Calculated properties

PBE+D3(BJ) gives CdZn2Te3 [P3m1] a calculated maximum gap around the Fermi energy of 0.930 eV and a calculated ε(lowest unoccupied) − ε(highest occupied) of 0.930 eV.
TPSS gives Cl substituting for O (site 1 of 2) in KO [P-62m] (1 in 18) a calculated maximum gap around the Fermi energy of 2.820 eV and a calculated ε(lowest unoccupied) − ε(highest occupied) of 0.000 eV.
HSE06+D3(BJ) gives InGaSe2 [P3m1] a calculated maximum gap around the Fermi energy of 1.132 eV and a calculated ε(lowest unoccupied) − ε(highest occupied) of 1.132 eV.
B3LYP predicts that InGaAsSb [R3m] has a calculated maximum gap around the Fermi energy of 0.808 eV and a calculated ε(lowest unoccupied) − ε(highest occupied) of 0.808 eV.
DFT (PBEsol) predicts that V_O[0] (site 4 of 5) in a sheet of Nb2O5 (28-atom cell) (remark: doubtful: the moment doesn't fit the electron count, so bands are partly filled on this k-mesh) has a calculated maximum gap around the Fermi energy of 2.766 eV and a calculated ε(lowest unoccupied) − ε(highest occupied) of 0.000 eV.
HSE06 hybrid DFT gives Ga_Al[0] in Cu2AlGaO4 [P-3m1] (32-atom cell) a calculated maximum gap around the Fermi energy of 2.629 eV and a calculated ε(lowest unoccupied) − ε(highest occupied) of 2.629 eV. Experimentally, undoped CuAl0.5Ga0.5O2 (alloy, R-3m) has a band gap of 2.84 eV (optical absorption).
HSE06@PBE predicts that Al_In[0] in InAlO3 [R32] (40-atom cell) has a calculated maximum gap around the Fermi energy of 3.848 eV and a calculated ε(lowest unoccupied) − ε(highest occupied) of 3.848 eV.
r2SCAN meta-GGA predicts that Ag2GaAlS4 [I-4] has a calculated maximum gap around the Fermi energy of 2.045 eV and a calculated ε(lowest unoccupied) − ε(highest occupied) of 2.045 eV.
vdW-DF-cx predicts that V_O[0] (site 5 of 6) in MgZn2O3 [P3m1] (36-atom cell) has a calculated maximum gap around the Fermi energy of 1.618 eV and a calculated ε(lowest unoccupied) − ε(highest occupied) of 1.618 eV. When MgZn2O3 (alloy, P63mc) is measured, the band gap is 3.99 eV (film, optical transmission).
revPBE predicts that InAlPAs [Pmm2] has a calculated maximum gap around the Fermi energy of 1.115 eV and a calculated ε(lowest unoccupied) − ε(highest occupied) of 1.115 eV.
rev-vdW-DF2 predicts that a neutral Ge vacancy in GeSb2Te4 [R3m] (28-atom cell) has a calculated maximum gap around the Fermi energy of 0.280 eV and a calculated ε(lowest unoccupied) − ε(highest occupied) of 0.000 eV.
HSE03 gives P_C in a sheet of C (1 in 32) a calculated maximum gap around the Fermi energy of 0.555 eV, a calculated ε(lowest unoccupied) − ε(highest occupied) of 0.555 eV, a net spin magnetic moment per cell of 1 Bohr magnetons and a maximum site-projected spin moment of 0.104 Bohr magnetons.
DFT (PBE) predicts that InAlP2 [I-4m2] has a calculated maximum gap around the Fermi energy of 1.290 eV and a calculated ε(lowest unoccupied) − ε(highest occupied) of 1.290 eV. Measurements on Al0.5In0.5P (alloy, F-43m) find a smallest direct gap of 2.69 eV (film, 5 K).
HSE06@PBE predicts that N_Ga[0] in GaAl2N3 [Cmc21] (24-atom cell) (remark: doubtful) has a calculated maximum gap around the Fermi energy of 1.474 eV. In experiments on GaAl2N3 (alloy, P63mc), the band gap is 4.87 eV (film, optical transmittance and reflectance).
optB86b-vdW predicts that Sc4InN5 [C2/m] has a calculated maximum gap around the Fermi energy of 0.746 eV and a calculated ε(lowest unoccupied) − ε(highest occupied) of 0.746 eV.
PBE0@PBE gives Cd8S4Se3Te [Pm] a calculated maximum gap around the Fermi energy of 1.609 eV and a calculated ε(lowest unoccupied) − ε(highest occupied) of 1.609 eV.